Calculated properties

In2Te5(II) | r2SCAN+rVV10 | volume 34.9 Å3/atom [measured: volume 35.19 Å³/atom (diffraction)]
orthorhombic BaDy2CoO5 (Immm) | r2SCAN+U | effective mass of electrons along the crystallographic c axis 0.59 m_e | me*[100] 0.81 m_e | electron m* (∥ b) 1.0 m_e
KCeCuCl6 (C2/c) | r2SCAN+rVV10 | mean Bader charge on potassium atoms 0.87 e | mean Bader charge on cerium atoms 2.16 e | mean Bader charge on copper atoms 0.96 e | mean Bader charge on chlorine atoms -0.67 e
monoclinic C11H13ClN2O2 (P2_1) | HSE06 | calculated direct gap Eg^dir 4.17 eV | calculated Eg^SOC 4.17 eV
hexagonal Ba3Sr4(BO3)3F5 (P6_3mc) | r²SCAN | K/G 1.94 | longitudinal sound velocity 5.10 km s⁻¹ | speed of sound (transverse waves) 2.82 km s⁻¹ | average acoustic velocity 3.14 km s⁻¹ | Debye temperature (ΘD) 383 K | minimum lattice thermal conductivity κ_min 1.0 W m⁻¹ K⁻¹
hexagonal Nb4ZnC2Sb (P-6m2) | r²SCAN | ε″ (interband, 3 eV) 19 | ε″ (interband, 5 eV) 12
Zr2MnAl (P4/mmm) | r²SCAN | spectral reflectance R(λ) at 450 nm 49 % | spectral reflectance R(λ) at 550 nm 51 % | spectral reflectance R(λ) at 633 nm 63 % | spectral reflectance R(λ) at 650 nm 65 %
tetragonal Y2Ni4AuGe3 (P-4m2) | r²SCAN | absorption cross section per unit volume of a small sphere in water from 400 to 700 nm 23 μm²/μm³ | absorption cross section per unit volume of a small sphere in water from 700 to 1350 nm 7.0 μm²/μm³
tetragonal Ta4WRh (P4/mmm) | r²SCAN | spectral reflectance R(λ) at 450 nm 53 % | spectral reflectance R(λ) at 550 nm 60 % | spectral reflectance R(λ) at 633 nm 64 % | spectral reflectance R(λ) at 650 nm 64 %
Y3TiO5(OH)3 (P21/m) | r2SCAN+SOC | VB spin splitting 0.00 meV | linear spin-splitting coefficient for holes 0.00 eV Å | conduction-electron spin splitting 0.00 meV | conduction-band spin-splitting coefficient α 0.00 eV Å
hexagonal ScCuGa (P6_3/mmc) | r²SCAN | Sc-3d N(EF) per eV per Sc atom 0.72 | Cu-3d N(EF) per eV per Cu atom 0.13 | Ga-4s N(EF) per eV per Ga atom 0.010 | Ga-4p N(EF) per eV per Ga atom 0.39
RbAmSe2 (R-3m) | r2SCAN+rVV10 | net magnetic moment μ 1.50 μB per atom
monoclinic MnCrBr6 (C2/m) | r2SCAN+U+rVV10 | net magnetic moment μ 0.88 μB per atom
trigonal HfZr3C2Sb2 (P3m1) | r²SCAN | ε″ (interband, 3 eV) 12 | ε″ (interband, 5 eV) 12
rhombohedral Rh2AgB (R3m) | r²SCAN | shortest Rh–B bond length 2.10 angstrom | shortest Rh–Ag bond length 2.87 angstrom
tetragonal GaRhTaO6 (P4_2nm) | r²SCAN | Ta 5d orbital occupancy per atom 2.3 | occupied Ta 5d band center relative to the valence band maximum -4.80 eV | O 2p orbital occupancy per atom 4.9 | occupied O 2p band center relative to the valence band maximum -3.67 eV